DFT results

At the PBEsol level, Si3GeSn2 (I-4m2, #119) shows a calculated minimum vertical band gap of 0.209 eV.
In experiments on unstrained ZnS (β, F-43m), the band gap is 3.6 eV (0 K). According to PBEsol, 24R-ZnS (+1% [0001] uniaxial strain) has a calculated minimum vertical band gap of 2.052 eV.
At the MACE-MPA-0 (machine-learned potential) level, B2 RuAl (Pm-3m, #221) (ε_biax = +2% in the (001) plane) (remark: without LO-TO splitting) shows a highest phonon wavenumber at q = 0 (without LO–TO splitting) of 269 cm-1.
Measurements on unstrained LiAlO2 (α, R-3m) find a = 2.799, c = 14.18 Å and a density of 3.401 g/cm³. According to PBEsol, layered alpha-LiAlO2 (ε_biax = -1.2% in the (0001) plane) has a unit cell dimension a of 2.770 angstrom, a lattice parameter c of 14.23 angstrom, a mass density of 3.474 g/cc, a mean nearest-neighbour distance of 1.948 angstrom, a minimum first-shell distance around O of 1.902 angstrom and a distance from oxygen to the furthest atom in its first coordination sphere of 2.087 angstrom.
According to PBE, In3B5As8 (Pm, #6) has an E_f of 0.24 eV per atom.
According to GLLB-SC, Cs2LiGaH4F2 (C2/m, #12) (+1% [001] uniaxial strain) has a directional harmonic mean hole mass ⟨1/m_h*⟩⁻¹ of 1.421 mₑ.
At the PBEsol level, ZrSn3S8 (R-3m, #166) (ε_biax = -1.5% in the (0001) plane) shows a calculated minimum vertical band gap of 0.539 eV.
At the PBEsol level, CdHgS2 (P-4m2, #115) (same cell size and shape as CdHgSe2) shows a mean nearest-neighbour distance of 2.644 angstrom and a mean distance d_avg of the 4 nearest atoms from the S site of 2.649 angstrom.
According to rSCAN, Si5C4Ge (I-4) (+1% biaxial strain in the (001) plane) has a calculated minimum vertical band gap of 1.480 eV.
At the PET-OMat-S (machine-learned potential) level, Ir3Co5 (Cmm2, #35) shows a cell volume per atom of 12.3 Å^3/atom.
In experiments on Zn3As2 (P42/nmc), the highest zone-centre phonon is 254.5 cm⁻¹ (nanostructure, film, 12 K, micro-Raman). According to PET-OMat-S (machine-learned potential), Zn3As2 (P42/nmc, #137) (same cell size and shape as Zn3P2) (remark: without LO-TO splitting) has a highest phonon wavenumber at q = 0 (without LO–TO splitting) of 262 cm-1.
According to PBE0, Sr2ZrSnO6 (I4/m, #87) has a calculated minimum vertical band gap of 6.578 eV.
At the PBEsol level, In5PBiSb3 (R3m, #160) shows a cell volume per atom of 33.3 Å^3/atom.
At the MACE-MPA-0 (machine-learned potential) level, Sr2TiMoO6 (I4/m, #87) (ε_biax = +2% in the (110) plane) shows an energy relative to the unstrained structure of 9.130 meV per atom and a half-trace of the in-plane stress tensor (compression negative) of 5.688 GPa.
At the GW (G0W0 from PBE) level, Ga2AlPAs2 (I-4m2, #119) ((100)-plane biaxial strain: -3.6%, cell clamped out of plane) shows a calculated energy gap of 1.49 eV.
At the PBEsol level, HfWC2 (P4/mmm, #123) (same cell size and shape as HfTaC2) shows a lowest optical phonon frequency at Γ (imaginary shown as negative) of 130.4 cm-1.
At the PBEsol level, PdCrO2 (R-3m, #166) (remark: not the ground state; doubtful) shows a density of states within about 0.2 eV of the Fermi energy of 0.359 states/eV per atom and a spin polarization near E_F of 18.68 %.
According to AM05, TiTa5Ru6 (P2/m, #10) (ε_biax = -2% in the (010) plane) has a density of states within about 0.4 eV of the Fermi energy of 0.609 states/eV per atom.
At the PBE+U level, Ni2InVO6 (R3) shows a unit cell dimension a of 5.190 angstrom and a lattice parameter c of 13.98 angstrom.
At the PBE level, Si3C2 (Cm, #8) shows a density of states within about 0.2 eV of the Fermi energy of 0.152 states/eV per atom.
According to PBE, PtCu (P4/mmm) has a cell volume per atom of 14.0 Å^3/atom.
According to HSE06, Cd4HgSe5 (I-4m2) has a calculated energy gap of 1.11 eV.
According to vdW-DF-C09, Zn4AsI5 (I4/mmm, #139) (remark: doubtful) has a density of states within about 0.2 eV of the Fermi energy of 0.235 states/eV per atom.
When InN (P63mc) is measured, the band gap is 0.69 eV. At the r2SCAN+D3(BJ) level, InN (remark: doubtful: the gap is so narrow that the bands may be crossed or inverted) shows a calculated minimum vertical band gap of 0.091 eV.
According to LDA, cubic K3Sb (same cell size and shape as K3Bi) (remark: without LO-TO splitting) has a highest phonon wavenumber at q = 0 (without LO–TO splitting) of 115 cm-1.
According to PBEsol, Ag3Cu3Sn2 (Pm, #6) has a unit cell dimension a of 4.850 angstrom, a lattice constant b of 4.489 angstrom, a lattice parameter c of 5.906 angstrom, a mass density of 9.706 g/cc, a mean nearest-neighbour distance of 2.725 angstrom and a β angle of the conventional unit cell of 90.20 °.
According to PBEsol, a two-dimensional crystal of Mo2SeS3 (uniaxial strain ε_xx = -1.6%, x ∥ shortest lattice vector) (remark: doubtful) has an effective mass of electrons of 0.64 mₑ.
At the EAM (force field) level, Mo2Co (I4/mcm, #140) shows a lowest optical phonon frequency at Γ (imaginary shown as negative) of 148.5 cm-1.
According to HSEsol, a two-dimensional crystal of WSeS has a calculated energy gap of 2.38 eV.
At the LDA level, Ge3Sn (P63mc, #186) shows a mass density of 5.598 g/cc, a mean nearest-neighbour distance of 2.494 angstrom, a unit cell dimension a of 4.126 angstrom, a lattice parameter c of 13.54 angstrom and a mean distance d_avg of the 4 nearest atoms from the Sn site of 2.578 angstrom.
According to PBE, HfWO5 (Pm) has a calculated minimum vertical band gap of 0.835 eV.
At the PBEsol level, Ba2ZrSnO6 (P4/mmm, #123) ((110)-plane biaxial strain: +3.6%, cell clamped out of plane) shows an effective mass of electrons of 0.38 mₑ.